| Crystal | Space group | System | Method | Result | observed |
|---|---|---|---|---|---|
| orthorhombic Ca₂C₃ | Pnnm | - | r²SCAN | volume 17.0 A^3/atom | - |
| anatase TiO₂ | I4₁/amd | ε_[100] = +1.5%, uniaxial | GGA-PBEsol | volume 11.4 A^3/atom | unstrained TiO2 (I41/amd): volume 11.36 Å³/atom (diffraction) |
| monoclinic Cu₂NiSiO₄ | P2/m | ε_[001] = +1.6%, uniaxial | GGA-PBEsol | net magnetic moment μ 0.25 μB per atom | - |
| tetragonal MoRh₆Sn | P4/mmm | - | PET-OMAD-S (machine-learned potential) | volume 14.3 A^3/atom | - |